{"compound": "wurtzite ZnO", "space_group": "P63mc", "system": "(10-10) surface, 8.5 Å film", "method": "vdW-DF-cx", "valence band maximum below the vacuum level [eV]": 5.96, "measured": "ionisation energy 7.82 eV ((10-10) face)"}
{"compound": "(010) TiMo4 surface", "space_group": "Fmmm, No. 69", "system": "9.0 Å thick film", "method": "PBE", "avg. NN distance r_NN [Å]": 2.685, "film thickness t from the outermost nuclear positions [Å]": 6.882, "shortest nearest-neighbor distance [Å]": 2.658}
{"compound": "(11-20) RuCoNiGe6 surface", "space_group": "P3m1, No. 156", "system": "4.1 Å thick film", "method": "PBE", "avg. NN distance r_NN [Å]": 2.410, "film thickness t from the outermost nuclear positions [Å]": 2.058, "shortest nearest-neighbor distance [Å]": 2.360}
{"compound": "In5P2As3", "space_group": "Cm, No. 8", "system": "neutral As_P (site 1 of 2), vs. pure elements, 30 atoms/cell", "method": "SevenNet-0 (machine-learned potential)", "E_f [eV]": -0.03}
{"compound": "(10-10) wurtzite CdTe surface", "space_group": "P6_3mc, No. 186", "system": "4.0 Å thick film", "method": "HSE06@PBE", "calculated lowest direct bandgap [eV]": 2.360, "measured": "CdTe (P63mc): band gap 1.47 eV (film, UV-Vis absorption)"}
{"compound": "IrPdSi2", "space_group": "Pmn21", "system": "(100) surface, 5.2 Å film", "method": "PBEsol", "DOS within ~0.4 eV of E_F [states/eV per atom]": 0.385}
{"compound": "In4Ga2P3As3", "space_group": "P3m1, No. 156", "system": "O_P (site 2 of 3), substitution level 1/9", "method": "PBEsol", "length of lattice vector a [Å]": 4.105, "c [Å]": 20.11, "average of the 4 shortest interatomic distances from the doping site [Å]": 2.251, "relative variation of the volume per atom [%]": -2.006}
{"compound": "HfZr3TiN5", "space_group": "Imm2, No. 44", "method": "RPBE", "DOS within ~0.4 eV of E_F [states/eV per atom]": 0.378, "enthalpy of mixing ΔH_mix from the Immm end members HfZr4N5 and HfTi4N5 [meV atom⁻¹]": 19.18}
{"compound": "GeC3Si6", "space_group": "Cm, No. 8", "method": "PBE+D3", "DOS within ~0.4 eV of E_F [states/eV per atom]": 0.121}
{"compound": "VCoSi", "space_group": "F-43m, No. 216", "method": "PET-OMat-S (machine-learned potential)", "Hill shear modulus [GPa]": 95.72, "E_VRH [GPa]": 245.9, "single-crystal elastic constant C11 [GPa]": 315.0, "single-crystal elastic constant C12 [GPa]": 128.0, "single-crystal elastic constant C44 [GPa]": 97.23, "ν_H": 0.285}
{"compound": "Hf4Ta3NbRe4", "space_group": "P2/m, No. 10", "method": "PBE", "enthalpy of formation [eV per atom]": -0.33}
{"compound": "In2Al5", "space_group": "C2/m, No. 12", "method": "RPBE", "remark": "without LO-TO splitting", "highest phonon wavenumber at q = 0 (without LO–TO splitting) [cm^-1]": 353}
{"compound": "(10-10) hexagonal InGaO3 surface", "space_group": "P6_3/mmc, No. 194", "system": "8.6 Å thick film", "method": "HSE06@PBE", "valence band maximum below the vacuum level [eV]": 7.38}
{"compound": "MgCoGeO4", "space_group": "Imma, No. 74", "system": "neutral Va_O (next to 1 Co, 1 Ge and 2 Mg), periodic cell with 28 atoms", "method": "BLYP", "total spin magnetic moment of the cell [μ_B]": 0.000, "highest spin magnetic moment among all atomic sites [μ_B]": 2.532}
{"compound": "(110) NbWC2 surface", "space_group": "P4/mmm, No. 123", "system": "6.6 Å thick film", "method": "optB86b-vdW", "remark": "doubtful: it includes the strain energy of another functional's geometry", "γ_surf [J m-2]": 1.70}
{"compound": "Li4TaBiV2O12", "space_group": "R3, No. 146", "method": "MACE-MPA-0 (machine-learned potential)", "Hill shear modulus [GPa]": 48.71, "E_VRH [GPa]": 124.8, "single-crystal elastic constant C11 [GPa]": 170.3, "single-crystal elastic constant C12 [GPa]": 61.58, "single-crystal elastic constant C13 [GPa]": 53.15, "single-crystal elastic constant C33 [GPa]": 179.3}
{"compound": "FeNiB2", "space_group": "P21/m", "system": "(010) surface, 4.5 Å film", "method": "PET-OMat-S (machine-learned potential)", "γ_surf [J m-2]": 2.81}
{"compound": "In5GaP6", "space_group": "P-4m2, No. 115", "system": "neutral Ga_In (site 3 of 3), periodic cell with 24 atoms", "method": "PBEsol", "average outward displacement of the defect's nearest neighbors [Å]": -0.141, "maximum host-atom displacement Δr_max [Å]": 0.143}
{"compound": "Ge2SeTe", "space_group": "P2_1/m, No. 11", "method": "LDA", "directionally averaged hole effective mass (harmonic mean) [m₀]": 0.582}
{"compound": "CsHg2", "space_group": "Fd-3m", "system": "Sn substituting for Hg, 25% Sn", "method": "PBE", "remark": "doubtful", "DOS within ~0.4 eV of E_F [states/eV per atom]": 0.489}
{"compound": "MoVS4", "space_group": "P-3m1, No. 164", "system": "P_S (site 3 of 4), doped with 4.17% phosphorus", "method": "r2SCAN", "DOS within ~0.4 eV of E_F [states/eV per atom]": 0.199, "spin polarisation in the vicinity of the Fermi level [%]": -7.09, "total spin magnetic moment of the cell [μ_B]": 5.446, "highest spin magnetic moment among all atomic sites [μ_B]": 0.971}
{"compound": "(010) monoclinic Cu2SnS3 surface", "system": "11.6 Å thick film", "method": "PW91", "calculated electronic band gap [eV]": 0.27}
{"compound": "WO2F2", "space_group": "Pmc21", "system": "sheet, 2 layers", "method": "PBE", "calculated electronic band gap [eV]": 2.03}
{"compound": "(110) CsCl-type CoFe surface", "system": "11.9 Å thick film", "method": "LDA", "remark": "doubtful: it includes the strain energy of another functional's geometry", "γ_surf [J m-2]": 3.04}
{"compound": "CuPd5P2As2", "space_group": "Fmm2, No. 42", "method": "PBE", "average volume per atom [A^3/atom]": 18.5}
{"compound": "SnSi7Ge8", "space_group": "I-4m2, No. 119", "system": "neutral H_i, periodic cell with 32 atoms", "method": "LDA", "calculated ε(lowest unoccupied) − ε(highest occupied) [eV]": 0.000}
{"compound": "(100) Ti5MoN6 surface", "space_group": "C2/m, No. 12", "system": "13.4 Å thick film", "method": "BLYP", "calculated electronic band gap [eV]": 0.00}
{"compound": "orthorhombic PtSi", "space_group": "Pnma", "system": "neutral Si vacancy, under -2% of biaxial strain in the (001) plane, 32-atom cell, Pt-rich", "method": "PBE", "remark": "doubtful: it includes the strain energy of another functional's geometry", "E_f [eV]": -1.07}
{"compound": "Sn2Te3Se", "system": "sheet", "method": "PBEsol", "avg. NN distance r_NN [Å]": 2.837, "height difference Δz between the highest and lowest atoms [Å]": 3.775, "length of lattice vector a [Å]": 3.921, "b [Å]": 13.94, "mean nearest-neighbour (NN) distance of tellurium for a coordination number of 3 [Å]": 2.922}
{"compound": "Hf3ZrTi2N6", "space_group": "P-1, No. 2", "system": "vanadium replacing titanium, substitution level 1/4", "method": "r2SCAN", "remark": "doubtful", "total spin magnetic moment of the cell [μ_B]": 1.317}
{"compound": "LaIn3", "space_group": "Pm-3m", "system": "(111) surface, 8.2 Å film", "method": "PBE", "DOS within ~0.2 eV of E_F [states/eV per atom]": 0.890}
{"compound": "Li2TaNbO6", "space_group": "R3, No. 146", "method": "PBE0@PBE", "calculated electronic band gap [eV]": 6.15}